Calculated properties

- gray tin (tin), under 3 GPa: optB88-vdW (remark: without LO-TO splitting) highest Γ-point phonon frequency 194 cm⁻¹; vs measured: Sn (diamond cubic (alpha-Sn), Fd-3m): highest zone-centre phonon 198 cm⁻¹ (film, 300 K, Raman spectroscopy)
- monoclinic BaSrZr2O6 [Pm]: MACE-MPA-0 (machine-learned potential) (remark: without LO-TO splitting) highest Γ-point phonon frequency 747 cm⁻¹
- Ga4Al2SbAs5 [P3m1]: GFN1-xTB (tight binding) (remark: without LO-TO splitting) highest Γ-point phonon frequency 334 cm⁻¹
- YGa3N4 [Pm]: PBE (remark: without LO-TO splitting) highest Γ-point phonon frequency 684 cm⁻¹